Calculated properties

CdZnO₂ (Pmc2₁) was studied in DFT-PBE, where its distance from O to its farthest first-shell neighbor equals 2.245 Å.
Ti₄Nb₄Si₅Ge₃ (Pm) (-0.75% uniaxial strain parallel to [100]) was studied in DFT-PBEsol, where its distance from Ge to its farthest first-shell neighbor equals 3.094 Å and its ⟨ε_⊥⟩ equals 0.311 %.
Within DFT-PBEsol, Si2GeSn (R3m) is found to have an average DOS within approximately ±0.2 eV of the Fermi level of 0.072 states/eV per atom.
K₂Hg₃Ge₂Se₈ (C2) was studied in HSE06@PBE, where its calculated min. direct gap equals 2.152 eV.
AgVSi2O6 (C2/c) was studied in PBE+U, where its volume equals 12 Å³ per atom.
BaCaZr₂O₆ (Pmm2) was studied in MACE-MPA-0 (machine-learned potential) (remark: without LO-TO splitting), where its highest phonon wavenumber at q = 0 (without LO–TO splitting) equals 744 1/cm.
CoPtSi₄ (P4/mmm) (constrained to the CoNiSi₄ lattice) was studied in revTPSS, where its average DOS within approximately ±0.2 eV of the Fermi level equals 0.188 states/eV per atom.
Within mBJ, thenardite-type Ag₂SO₄ (-3% (100) biaxial strain) (remark: doubtful) is found to have a harmonic average of the effective mass of holes over crystal directions of 2.097 m₀.
A nanosheet of TiSnS₂Se₂ was studied in DFT (LDA), where its work function equals 6.1 eV.
Within DFT-PBEsol, Fe₂MnNi (P4/mmm) (remark: doubtful) is found to have a magnetic moment per atom of 0.8 μ_B/atom.
Within PBE0, KLaZr₂O₆ (Amm2) (under an applied pressure of 4 GPa) is found to have a calculated min. direct gap of 5.853 eV.
When MgAl2O4 (Fd-3m) is measured, the volume is 9.45 Å³/atom (diffraction). MgAl₂O₄ (R3m) was studied in PET-MAD-S 1.6 (machine-learned potential), where its volume equals 9 Å³ per atom.
Within DFT (LDA), SiGe (Cm) (-1.2% uniaxial strain along [010]) is found to have an electron effective mass of 0.25 m₀.
Within DFT-PBEsol, HfSe2 (P63/mmc) (remark: doubtful) is found to have an average DOS within approximately ±0.2 eV of the Fermi level of 0.177 states/eV per atom.
TaNbMo₂Co₁₂ (P-6m2) (+1% (0001) biaxial strain) was studied in DFT (LDA), where its average DOS within approximately ±0.4 eV of the Fermi level equals 1.026 states/eV per atom and its maximum spin magnetic moment on a single atom equals 0.002 Bohr magnetons.
In₃GaO₆ (R3) (shear strain of +1.5% between the [11-20] and [0001] directions) was studied in CHGNet 0.3.0 (machine-learned potential), where its E_strain equals 0.373 meV/atom and its shearing stress (τ) equals 0.666 GPa.
In the lab, VN (B1, Fm-3m) shows a bulk modulus of 268 GPa (film on MgO substrate, may not reflect bulk value). rock-salt VN (Fm-3m) was studied in GFN1-xTB (tight binding), where its bulk elastic modulus equals 163 GPa.
TiWC (P3m1) was studied in DFT-PBEsol, where its lowest optical-branch frequency at the BZ center (negative for an imaginary mode) equals 185.7 1/cm.
Within SevenNet-l3i5 (machine-learned potential), NbOsCo3Cu3 (P-4m2) (remark: without LO-TO splitting) is found to have a highest phonon wavenumber at q = 0 (without LO–TO splitting) of 237 1/cm.
TiMoSeS (P3m1) (+1.5% uniaxial strain parallel to [11-20]) was studied in DFT-PBEsol, where its volume equals 15 Å³ per atom.
Within DFT (LDA), SnCdO₂ (P4mm) (under an applied pressure of 4 GPa) (remark: doubtful: it relaxed to a cell whose proportions differ from the given one's by over 8%) is found to have a volume of 15 Å³ per atom.
ZnIn₂S₄ (I-4) was studied in SevenNet-l3i5 (machine-learned potential), where its G_H equals 16.75 GPa, its Young's modulus (Voigt–Reuss–Hill average) equals 43.05 GPa, its elastic stiffness c11 equals 44.83 GPa, its elastic stiffness c12 equals 28.51 GPa, its elastic stiffness c13 equals 26.03 GPa and its elastic stiffness c33 equals 49.36 GPa.
Within DFT-PBE, NiAl₂ (I4/mmm) is found to have an average DOS within approximately ±0.2 eV of the Fermi level of 0.258 states/eV per atom and a mean Fermi speed of 8.148 10⁵ m/s.
Within MACE-MPA-0+D3(BJ) (machine-learned potential), KScZr₂O₆ (Amm2) is found to have a bulk elastic modulus of 129 GPa.
In experiments on CuSbS2 (Pnma), the band gap is 1.5 eV (direct, p-type). Within DFT-PBEsol, CuSbS₂ (Pnma) (shear strain of +5.4% between the [100] and [001] directions) is found to have a calculated VBM–CBM gap of 0.6 eV.
Pb₂CGe (R3m) was studied in DFT-PBEsol, where its density equals 8.400 g/cm³, its average nearest-neighbor distance ⟨d_NN⟩ equals 2.442 Å, its lattice parameter a equals 4.057 Å, its lattice constant c equals 41.52 Å and its average distance from the Pb site to its first coordination shell equals 2.484 Å.
Experimentally, SrF2 (Fm-3m) at ambient pressure has a volume of 15.54 Å³/atom (diffraction). cubic SrF2 (Fm-3m) (at 6 GPa) was studied in PBE+D4, where its volume equals 15 Å³ per atom.
Ga₂AlSb₃ (P3m1) was studied in DFT-PBE, where its density equals 4.903 g/cm³, its average nearest-neighbor distance ⟨d_NN⟩ equals 2.689 Å, its lattice parameter a equals 4.397 Å, its lattice constant c equals 10.76 Å and its mean Sb-site bond distance (CN = 4) equals 2.691 Å.
wurtzite GeC (P6₃mc) was studied in HSE06+D3(BJ)-ATM, where its calculated VBM–CBM gap equals 3.2 eV.
Mn₆O (P-31m) (+1.5% uniaxial strain parallel to [0001]) was studied in CHGNet 0.3.0 (machine-learned potential) (remark: doubtful: it relaxed to a cell whose proportions differ from the given one's by over 8%), where its volume equals 10 Å³ per atom.
Pb4Hg4S7Se (Cm) was studied in DFT-PBE (remark: doubtful), where its harmonic average of the effective mass of holes over crystal directions equals 0.591 m₀.
Within DFT-PBEsol, Co₃Cu₃Sn₂ (Pmm2) (+2.4% axial strain along [100] at fixed cross-section) is found to have an average DOS within approximately ±0.2 eV of the Fermi level of 0.986 states/eV per atom, a spin polarization ratio near the Fermi energy of -49.93 %, a maximum spin magnetic moment on a single atom of 1.092 Bohr magnetons, an E_strain of 5.563 meV/atom and an applied uniaxial stress (σ > 0 for tension) of 5.505 GPa.